Calculated properties

Formula; Symmetry; Case; Method; Average volume per atom [Å3/atom]; experimental value
Nb3SeS3; P63/m; -; r²SCAN+rVV10; 20; -
SrAl2Ge2; No. 164; -; r²SCAN; 23; -
Sr4FeO6; No. 167; -; r²SCAN; 15; -
Bi8Se7; No. 164; -; r²SCAN+rVV10; 30; -
La2Ru; No. 62; -; r²SCAN; 28; -
PbNd2Si2S8; Cc; -; r²SCAN; 24; -
Ba2TaNb4O9; No. 123; -; r²SCAN; 13; -
orthorhombic praseodymium chromite; -; -; r²SCAN+rVV10; 12; PrCrO3 (Pm-3m): volume = 11.77 Å³/atom (diffraction)
Ba2MnGe2O7; P-421m; -; HSE06; 17; -
double perovskite Ca2ZnTeO6; -; -; r²SCAN; 12; -
PrZrO2N; No. 14; -; HSE06; 14; -
PrPt5; No. 191; -; r²SCAN+rVV10; 18; volume = 18.10 Å³/atom (diffraction)
YCu; No. 221; -; r²SCAN; 21; -
SrNiIn4; No. 63; -; r²SCAN; 23; -
Ir4Al13; No. 12; -; r²SCAN; 16; -
Mn3Fe2Ge3; No. 193; -; r²SCAN; 14; -
Sr7Cu8PdO16; No. 12; -; r²SCAN+U; 13; -
FeGa2F9; No. 164; -; HSEsol; 13; -
InAl2N3; No. 186; non-spin-polarized; r²SCAN; 12; -
zinc diarsenide; No. 14; -; r²SCAN+rVV10; 23; volume = 23.29 Å³/atom (diffraction)
LaFeRhSi2; No. 119; -; r²SCAN; 17; -
L21 LuCu2In; -; non-spin-polarized; r²SCAN; 17; LuCu2In (Fm-3m): volume = 17.24 Å³/atom (diffraction)
Cs2Sn3I8; C2/m; -; HSE06; 53; -
Gd3InO6; Ia-3; -; r²SCAN+rVV10; 15; -
CaGa4O7; No. 15; -; HSE06; 14; volume = 13.36 Å³/atom (diffraction)
AgZn16Si15O48; P1; -; r²SCAN; 11; -
Ag16Hg8MnSn7Se32; No. 8; -; r²SCAN+rVV10; 27; -
Ba2Ni2Ga; No. 166; -; vdW-DF-cx; 28; -
HfTiTa2B4; No. 25; -; r²SCAN; 11; -
KBa7Sr8O16; C2/m; -; r²SCAN0; 19; -
LuSc2N3; No. 164; -; r²SCAN; 12; -
Ba2InO3Cl; No. 129; -; r²SCAN; 19; -